Calculated properties

At the PBEsol level, tetragonal Cd₂Co₅Fe in I4/mmm shows a ρ of 9.453 g/cm3, an average nearest-neighbor distance ⟨dNN⟩ of 2.472 Å, a lattice constant a of 3.984 Å, a cell length c of 12.74 Å and an avg. NN distance at the Cd site (14 neighbors) of 2.822 Å.
According to PBEsol, Ga2AlTe4 in Aem2 has a ρ of 5.212 g/cm3, an average nearest-neighbor distance ⟨dNN⟩ of 2.647 Å, a lattice constant a of 9.398 Å, a unit cell dimension b of 8.353 Å and a cell length c of 10.99 Å.
According to PBEsol, orthorhombic Hg₄Rh₃Ru₃Cr₂ in Pmmm has a ρ of 13.78 g/cm3, an average nearest-neighbor distance ⟨dNN⟩ of 2.666 Å, a lattice constant a of 2.864 Å, a unit cell dimension b of 5.789 Å, a cell length c of 11.04 Å and an avg. NN distance at the Hg site (14 neighbors) of 2.999 Å.
At the HSE06 level, cubic PtFr₂F₆ in Fm-3m shows a ρ of 6.177 g/cm3, an average nearest-neighbor distance ⟨dNN⟩ of 2.250 Å, a lattice constant a of 9.329 Å and an avg. NN distance at the Pt site (6 neighbors) of 1.943 Å.
According to PBEsol, tetragonal MgGeAs₂ in P-4m2 has a ρ of 4.159 g/cm3, an average nearest-neighbor distance ⟨dNN⟩ of 2.498 Å, a lattice constant a of 4.021 Å, a cell length c of 6.096 Å and an avg. NN distance at the Mg site (4 neighbors) of 2.575 Å.
At the r²SCAN+rVV10 level, trigonal MoMn₂S₂Se₄ in P3m1 shows a ρ of 5.294 g/cm3, an average nearest-neighbor distance ⟨dNN⟩ of 2.468 Å, a lattice constant a of 3.316 Å, a cell length c of 19.29 Å and an avg. NN distance at the Mn site (6 neighbors) of 2.483 Å.
According to PBEsol, monoclinic Al₇NiPt₂Ru₄ in C2/m has a ρ of 9.414 g/cm3, an average nearest-neighbor distance ⟨dNN⟩ of 2.531 Å, a lattice constant a of 12.63 Å, a unit cell dimension b of 4.198 Å, a cell length c of 8.894 Å and a ∠(a, c) of the conventional cell of 128.8 degrees.
At the r²SCAN+D3(BJ) level, rhombohedral Zr₂VS₃Se₃ in R3 shows a ρ of 4.697 g/cm3, an average nearest-neighbor distance ⟨dNN⟩ of 2.486 Å, a lattice constant a of 6.240 Å, a cell length c of 17.82 Å and an avg. NN distance at the V site (6 neighbors) of 2.482 Å.
According to r2SCAN, monoclinic Ir₄Co₄RhNb₃ in P2/m has a ρ of 14.20 g/cm3, an average nearest-neighbor distance ⟨dNN⟩ of 2.606 Å, a lattice constant a of 5.341 Å, a unit cell dimension b of 3.784 Å, a cell length c of 8.449 Å and a ∠(a, c) of the conventional cell of 108.2 degrees.
According to r²SCAN+rVV10, monoclinic ordered TiS₀.₄Se₁.₆ in C2/m has a ρ of 4.786 g/cm3, an average nearest-neighbor distance ⟨dNN⟩ of 2.497 Å, a lattice constant a of 13.60 Å, a unit cell dimension b of 3.514 Å, a cell length c of 13.58 Å and a ∠(a, c) of the conventional cell of 90.50 degrees.
According to HSE06, triclinic LiB₃S₅ in P1 has a ρ of 2.001 g/cm3, an average nearest-neighbor distance ⟨dNN⟩ of 1.883 Å, a lattice constant a of 5.364 Å, a unit cell dimension b of 6.052 Å, a cell length c of 6.029 Å and an avg. NN distance at the Li site (16 neighbors) of 3.436 Å.
According to r2SCAN, tetragonal CuRu₂Hf in P4/mmm has a ρ of 12.66 g/cm3, an average nearest-neighbor distance ⟨dNN⟩ of 2.726 Å, a lattice constant a of 3.923 Å, a cell length c of 3.786 Å and an avg. NN distance at the Ru site (12 neighbors) of 2.742 Å.
At the HSE06 level, orthorhombic CuLi₃I₄ in Amm2 shows a ρ of 3.905 g/cm3, an average nearest-neighbor distance ⟨dNN⟩ of 2.701 Å, a lattice constant a of 4.450 Å, a unit cell dimension b of 8.939 Å, a cell length c of 12.66 Å and an avg. NN distance at the Cu site (4 neighbors) of 2.671 Å.
According to PBEsol, CeAuOS in Cmme has a ρ of 9.129 g/cm3, an average nearest-neighbor distance ⟨dNN⟩ of 2.370 Å, a lattice constant a of 5.529 Å, a unit cell dimension b of 5.616 Å, a cell length c of 9.025 Å and an avg. NN distance at the Ce site (4 neighbors) of 2.325 Å.
At the r2SCAN level, hexagonal Ga₂CuTi₆ in P-62m shows a ρ of 5.629 g/cm3, an average nearest-neighbor distance ⟨dNN⟩ of 2.622 Å, a lattice constant a of 7.292 Å, a cell length c of 3.140 Å and an avg. NN distance at the Cu site (6 neighbors) of 2.494 Å.
According to PBEsol, Co6PdGe4 in P3m1 has a ρ of 9.011 g/cm3, an average nearest-neighbor distance ⟨dNN⟩ of 2.330 Å, a lattice constant a of 3.941 Å, a cell length c of 10.28 Å and an avg. NN distance at the Pd site (11 neighbors) of 2.625 Å.
According to r2SCAN, Mg7CuO8 in R-3m has a ρ of 4.056 g/cm3, an average nearest-neighbor distance ⟨dNN⟩ of 2.095 Å, a lattice constant a of 2.970 Å, a cell length c of 58.14 Å and an avg. NN distance at the Cu site (6 neighbors) of 2.125 Å.
According to PBEsol, trigonal RuMn₂C₆P₆ in P-31m has a ρ of 2.738 g/cm3, an average nearest-neighbor distance ⟨dNN⟩ of 1.747 Å, a lattice constant a of 6.723 Å, a cell length c of 7.263 Å and a mean first-shell distance ⟨R⟩ for the P site of 1.616 Å.
At the r2SCAN level, rhombohedral Cu₃Mg₂Si in R-3m shows a ρ of 5.303 g/cm3, an average nearest-neighbor distance ⟨dNN⟩ of 2.560 Å, a lattice constant a of 4.973 Å, a cell length c of 11.73 Å and an avg. NN distance at the Cu site (12 neighbors) of 2.668 Å.
According to r2SCAN, trigonal ZrCdF₆ in P-31c has a ρ of 4.169 g/cm3, an average nearest-neighbor distance ⟨dNN⟩ of 2.046 Å, a lattice constant a of 5.344 Å, a cell length c of 10.23 Å and an avg. NN distance at the Cd site (6 neighbors) of 2.231 Å.
At the r²SCAN+rVV10 level, trigonal Al₃B₃N₄P₂ in P3m1 shows a ρ of 3.031 g/cm3, an average nearest-neighbor distance ⟨dNN⟩ of 1.732 Å, a lattice constant a of 2.901 Å, a cell length c of 17.39 Å and a mean first-shell distance ⟨R⟩ for the Al site of 1.832 Å.
At the r2SCAN level, orthorhombic NiCsO₂ in Cmcm (antiferromagnetic order between adjacent (010) planes) shows a ρ of 4.255 g/cm3 and an average nearest-neighbor distance ⟨dNN⟩ of 2.102 Å.
At the r2SCAN level, orthorhombic Ba₄SrCdN₂Bi₂ in Cmmm shows a ρ of 6.415 g/cm3, an average nearest-neighbor distance ⟨dNN⟩ of 2.779 Å, a lattice constant a of 9.580 Å, a unit cell dimension b of 11.47 Å, a cell length c of 5.634 Å and an avg. NN distance at the Cd site (2 neighbors) of 2.146 Å.
According to r2SCAN, trigonal Fe₆O in P-31m has a ρ of 7.204 g/cm3, an average nearest-neighbor distance ⟨dNN⟩ of 1.989 Å, a lattice constant a of 4.574 Å, a cell length c of 4.466 Å and a mean first-shell distance ⟨R⟩ for the Fe site of 1.989 Å.
According to r2SCAN, orthorhombic ordered HgSn₀.₅Si₀.₅P₂ in Ama2 has a ρ of 5.964 g/cm3, an average nearest-neighbor distance ⟨dNN⟩ of 2.346 Å, a lattice constant a of 8.191 Å, a unit cell dimension b of 8.165 Å and a cell length c of 11.19 Å.
According to HSE06, tetragonal Rb₂TeCl₄Br₂ in I4/mmm has a ρ of 3.308 g/cm3, an average nearest-neighbor distance ⟨dNN⟩ of 2.842 Å, a lattice constant a of 7.515 Å, a cell length c of 10.67 Å and an avg. NN distance at the Rb site (12 neighbors) of 3.764 Å.
According to r2SCAN, V3Co in Pm-3n (-1% uniaxial strain along [001]) has a ρ of 7.193 g/cm3, an average nearest-neighbor distance ⟨dNN⟩ of 2.367 Å, a minimum first-shell coordination distance d_min of V of 2.285 Å, a longest V bond length in the first coordination shell of 2.827 Å and a ⟨ε⊥⟩ of 0.222 %.
Measurements on Sr2Ti2Bi2OF2 (I4/mmm) find a = 4.118 Å. At the r2SCAN level, Sr2Ti2Bi2OF2 in I4/mmm shows a ρ of 6.751 g/cm3, an average nearest-neighbor distance ⟨dNN⟩ of 2.442 Å, a lattice constant a of 4.104 Å, a cell length c of 21.70 Å and an avg. NN distance at the Bi site (4 neighbors) of 2.948 Å.
According to PBEsol, tetragonal HgGdAsO in P4/nmm has a ρ of 9.891 g/cm3, an average nearest-neighbor distance ⟨dNN⟩ of 2.550 Å, a lattice constant a of 4.102 Å, a cell length c of 8.955 Å and an avg. NN distance at the Hg site (8 neighbors) of 2.847 Å.
At the PBEsol level, tetragonal PtCdBa in P4/nmm shows a ρ of 9.433 g/cm3 and a lattice constant a of 4.437 Å.
At the r2SCAN level, BAl6As6Sb in R3m shows a ρ of 3.915 g/cm3, an average nearest-neighbor distance ⟨dNN⟩ of 2.399 Å, a lattice constant a of 3.985 Å, a cell length c of 68.83 Å and a mean first-shell distance ⟨R⟩ for the As site of 2.423 Å.
At the r2SCAN level, tetragonal MoTa₂Ti in P4/mmm shows a ρ of 12.22 g/cm3, an average nearest-neighbor distance ⟨dNN⟩ of 2.788 Å, a lattice constant a of 3.226 Å, a cell length c of 6.603 Å and a minimum nearest-neighbour distance for Mo of 2.759 Å.